Computed values

Q: What does HSE06 give for Ba2 O8 Sn3 [C2/m] ((001) plane strained biaxially by -0.75%)?
A: The calculated electronic band gap is 3.9 eV.

Q: What does r2SCAN give for Br1 F5 Mn1 Rb2 [I4mm]?
A: The ΔH_f is -2.7 eV per atom.

Q: What does r2SCAN+SOC give for V5NbC2N4 [Amm2] (remark: doubtful: it includes the strain energy of another functional's geometry)?
A: The ΔH_f is -0.8 eV per atom.

Task: estimate the PET-OMat-S (machine-learned potential) result for S2 Se1 Sr3 [P-3m1].
Answer: volume 29 Å^3/atom

In the lab, Mg0.4Zn0.6O (alloy, wurtzite, P63mc) shows an optical gap of 4.35 eV (film, 298 K, approximate, excitonic absorption edge, barrier layers, optical transmittance).
Task: estimate the HSE06 result for ordered Mg0.4Zn0.6O [Cm].
Answer: calculated smallest valence-to-conduction band gap at the same k-point 3.286 eV

Task: estimate the LDA result for Ni6 Ta1 V1 [Cmmm].
Answer: density of states within about 0.2 eV of the Fermi energy 0.556 states/eV per atom

Experiment gives unstrained AgAlO2 (P63/mmc) a volume of 11.09 Å³/atom (diffraction).
Task: estimate the r2SCAN result for α-AgAlO2 ((0001) plane strained biaxially by -0.8%).
Answer: volume 11 Å^3/atom

Q: What does PET-OMat-S (machine-learned potential) give for B1 In2 La1 Pt2 [P4/mmm] (remark: without LO-TO splitting)?
A: The highest optical phonon frequency at Γ is 337 1/cm.

Q: What does PET-OMAD-S (machine-learned potential) give for Ag3 Cu2 [C2/m]?
A: The B_0 is 129 GPa.

Task: estimate the rVV10 result for As2 Hg3 I2 [C2/m] (at 2 GPa) (remark: without LO-TO splitting).
Answer: highest optical phonon frequency at Γ 210 1/cm

Task: estimate the r2SCAN+D4 result for Na4Be4AsP3 [I4mm] (at 9 GPa).
Answer: static k value 10

Task: estimate the r2SCAN result for Co9Cu2Pd [Immm].
Answer: density of states within about 0.4 eV of the Fermi energy 0.793 states/eV per atom, spin polarisation near the Fermi level -68.51 %, largest normal-mode wavenumber at the simulation cell's Brillouin-zone center 265.1 1/cm, largest atomic spin magnetic moment 2.023 Bohr magnetons and Co3Pd–Co3Cu mixing energy (I4/mmm endmembers as reference) 1.566 meV per atom

In the lab, Ag1 O3 Sb1 (Fd-3m) shows a volume of 13.44 Å³/atom (298 K, diffraction).
Task: estimate the r2SCAN+D4 result for Ag1 O3 Sb1 [C2/m].
Answer: volume 14 Å^3/atom

Task: estimate the LDA result for S2 Ti1 [P4_2/mnm] (at 6 GPa) (remark: without LO-TO splitting).
Answer: highest optical phonon frequency at Γ 456 1/cm

Q: What does r2SCAN+D3(BJ)-ATM give for O6 Sb1 Sc1 Sr2 [R-3] (remark: without LO-TO splitting)?
A: The highest optical phonon frequency at Γ is 793 1/cm.

Task: estimate the SOGGA result for Hf2 Mg3 Pd3 Ti1 Zr3 [Cmm2].
Answer: ΔH_f -0.4 eV per atom